DFT results

* Ga4Te3Se [P3m1, no. 156]: r²SCAN+D3(BJ) mean atomic volume 29.0 Å³/atom
* Ni2LaGe2 [I4/mmm, no. 139]: PET-OMat-S (machine-learned potential) ΔEf -0.69 eV atom⁻¹
* PbSeO3 [P21/m]: PET-OMAD-S (machine-learned potential) mean atomic volume 15.6 Å³/atom [experiment: volume 15.93 Å³/atom (diffraction)]
* MgSr2B2O6 [C2/m, no. 12]: DFT (PBE) lattice parameter a 9.127 angstrom, cell parameter along the b axis 5.190 angstrom, c-axis length 6.196 angstrom, angle β between the conventional lattice vectors a and c 118.8 ° [experiment: a = 9.046, b = 5.158, c = 6.103 Å (single crystal, 113 K, single-crystal X-ray diffraction, on the paper's own axes)]
* orthorhombic PtSi [Pnma], (010) surface, 7.2 Å film: r2SCAN meta-GGA surface energy per unit area 1.58 J/m^2
* AlScN2(11-20) slab [P3m1, no. 156], 6.7 Å thick layer: HSE06 hybrid DFT calculated smallest valence-to-conduction band gap at the same k-point 3.270 eV
* ZrHfC [Pmn21, no. 31], W substitutional on Hf, 1 out of 8: r2SCAN meta-GGA electronic DOS in a window of about ±0.4 eV centered on the Fermi energy 0.523 states/eV per atom
* silica(110) slab [C2221, no. 20], 4.3 Å thick layer: HSEsol conduction band minimum below the vacuum level 2.33 eV [experiment: SiO2 (amorphous): electron affinity 0.9 eV (300 K, approximate)]
* Co2Fe3(010) slab [Fmmm, no. 69], 4.0 Å thick layer: DFT (PBEsol) maximum local spin moment 2.830 μ_B
* NiAl2(11-20) slab [P-3m1, no. 164], 9.7 Å thick layer: DFT (PBEsol) E_vac − EF 4.38 eV
* V2MoO8, Sn substituting for V (site 2 of 2) in a sheet, 1 in 6: DFT (PBE) total spin magnetic moment of the cell 1 μ_B, maximum local spin moment 0.805 μ_B
* rock-salt scandium nitride, neutral Sc vacancy, 32-atom host supercell, Sc-rich regime: DFT (PBE) formation enthalpy 9.19 eV
* WHfO4(101) slab [P4/mmm, no. 123], 8.6 Å thick layer: DFT (PBEsol) mean NN distance 2.055 angstrom, film thickness t from the outermost nuclear positions 7.524 angstrom, shortest interatomic contact 1.932 angstrom
* Al5AsP2Sb2 [P1, no. 1]: DFT (PBE) average bond length from P to its 4 closest atoms 2.411 angstrom
* Al2Ti [Cmmm, no. 65], Hf substitutional on Ti, 1 out of 12: r²SCAN+SOC electronic DOS in a window of about ±0.4 eV centered on the Fermi energy 0.431 states/eV per atom
* IrNi [P4/mmm, no. 123]: SevenNet-l3i5 (machine-learned potential) mean atomic volume 12.7 Å³/atom
* KCsF2 [P4/mmm, no. 123]: PET-MAD-S 1.6+D3(BJ) (machine-learned potential) G_VRH 7.73 GPa, Young's modulus (Voigt–Reuss–Hill average) 21.11 GPa, elastic stiffness c11 39.36 GPa, elastic stiffness c12 31.18 GPa, elastic stiffness c13 8.67 GPa, elastic stiffness c33 61.53 GPa
* Ga3P2As(11-20) slab [P3m1, no. 156], 5.8 Å thick layer: r2SCAN meta-GGA (remark: doubtful: it includes the strain energy of another functional's geometry) surface energy per unit area 0.88 J/m^2
* ZrHfSe6, freestanding sheet: r2SCAN meta-GGA (remark: doubtful) ionization energy 5.59 eV
* 4H-germanium(10-10) slab, d_slab = 13.9 Å, hydrogen termination: r2SCAN meta-GGA γ (relative to bulk and molecular H2) 0.316 J/m^2
* GaAl2In3Se6, freestanding sheet: PET-MAD-S 1.6 (machine-learned potential) (remark: doubtful: the cell and its end members may not have kept one structure) mixing enthalpy ΔH_mix with respect to InGaSe2 and InAlSe2 in the same 2D structure -3.941 meV per atom
* Ba-122 (Ba122), (100) slab, 5.9 Å thick layer: DFT (PBEsol) electronic DOS in a window of about ±0.2 eV centered on the Fermi energy 0.959 states/eV per atom, near-EF spin polarization -17.50 %, maximum local spin moment 1.925 μ_B
* NiCu2Al [R-3m]: r2SCAN meta-GGA electronic DOS in a window of about ±0.2 eV centered on the Fermi energy 0.576 states/eV per atom, avg. Fermi velocity vF 4.554 10⁵ m/s
* half-Heusler NiTiSi: DFT (PBE) (remark: doubtful) one-third of the trace of the high-frequency dielectric tensor 21.64, static refractive index n(0) averaged over directions 4.652